formula & symmetry & case & experimental value & theory & remark & result \\
\hline
ZrTiN & Pmmn & C$_{i}$ center & - & r²SCAN & - & binding energy of one added C atom 1.91 eV; volume that one added C atom takes up 1.5 Å³; change of the cell's net moment with one C atom added 0.00 μB \\
Li2Sr2Nb3O10 & I4/mmm & - & - & r2SCAN+rVV10 & - & bulk modulus 129 GPa \\
Ta$_{5}$W$_{3}$ & P4/mmm & (110)-oriented surface & - & r2SCAN+rVV10 & - & work function 5.0 eV \\
cesium strontium iodide & Cmcm & (131)-oriented surface & - & r²SCAN & - & surface energy 0.2 J/m2 \\
Sb2TeSe2 & R3m & - & - & HSE & - & calculated least direct gap 0.50 eV; calculated band gap with spin-orbit coupling 0.16 eV \\
Cu$_{2}$GeSe$_{2}$S & Imm2 & (010)-oriented surface & - & RPBE & - & adsorption energy of O by RPBE 2.17 eV; adsorption energy of CO by RPBE -0.44 eV; adsorption energy of O less that of CO by RPBE 2.61 eV \\
CuSn12Si16P3 & P1 & start: HSE06 & - & GW (G₀W₀@HSE06) & - & calculated band gap 0.4 eV \\
ZnO & F-43m & - & ZnO (zincite, P63mc): formation enthalpy = -83.7 kcal/mol, or -1.81 eV/atom (298 K) & HSE06+D3 & - & formation energy -1.5 eV/atom \\
lithium tetrachlorogallate & P2$_{1}$/c & - & - & r²SCAN & - & formation energy -1.6 eV/atom \\
Ca$_{4}$Co$_{3}$O$_{10}$ & P2$_{1}$/c & - & - & r²SCAN & the magnetic order is undecided & magnetic moment 0.2 μB/atom \\
MoP2 & Cmc21 & interstitial He & - & r²SCAN & - & change of the cell's net moment with one He atom added 0.00 μB \\
AlGe & P$\bar{1}$ & N$_{i}$ center & - & r²SCAN & - & binding energy of one added N atom 0.24 eV; volume that one added N atom takes up 9.2 Å³; change of the cell's net moment with one N atom added 0.00 μB \\
Tb$_{4}$As$_{3}$S & I4/mmm & - & - & r²SCAN & - & shear modulus 61 GPa; Young's modulus 148 GPa \\
Ca$_{2}$Ni$_{3}$Si$_{5}$ & Ibam & (010)-oriented surface, no spin & - & r²SCAN & - & surface energy 1.3 J/m2 \\
Ca$_{7}$Ru$_{16}$VO$_{48}$ & P$\bar{3}$1m & - & - & r²SCAN & - & density 5.10 g/cm³; energy above competing phases 54 meV/atom; cohesive energy 5.18 eV/atom \\
TmWC$_{2}$ & Pnma & (101)-oriented surface & - & RPBE & - & adsorption energy of H by RPBE -1.04 eV; adsorption energy of N by RPBE -0.77 eV; adsorption energy of H less that of N by RPBE -0.274 eV \\
ordered Cd$_{0.25}$Zn$_{0.75}$Se & P$\bar{4}$3m & - & - & r²SCAN & - & shear modulus 25 GPa; Young's modulus 65 GPa \\
hexagonal perovskite Ba$_{5}$Nb$_{4}$O$_{15}$ & - & - & - & r2SCAN+rVV10 & - & formation energy -3.3 eV/atom \\
Sb2SeS2 & Pnma & - & Sb2SeS2 (alloy, Pnma): band gap = 1.42 eV (film, optical transmission) & HSE & - & calculated least direct gap 0.84 eV \\
Ti3GeC2 & P63/mmc & (10-10) surface & - & r²SCAN & - & adsorption energy of H by r2SCAN -0.03 eV \\
Ag8Se & I4/mmm & - & - & r²SCAN & - & bulk modulus 95 GPa \\
InNb$_{3}$O$_{9}$ & P2$_{1}$ & - & - & HSE & - & calculated least direct gap 4.59 eV; calculated band gap with spin-orbit coupling 4.48 eV; density 5.60 g/cm³; energy above competing phases 68 meV/atom \\
CdIn$_{4}$Sb$_{4}$S & Cm & - & - & r2SCAN+rVV10 & - & volume 33 Å³/atom \\
RbNaTiO$_{3}$ & C2/c & - & - & r²SCAN & - & shear modulus 22 GPa; Young's modulus 59 GPa \\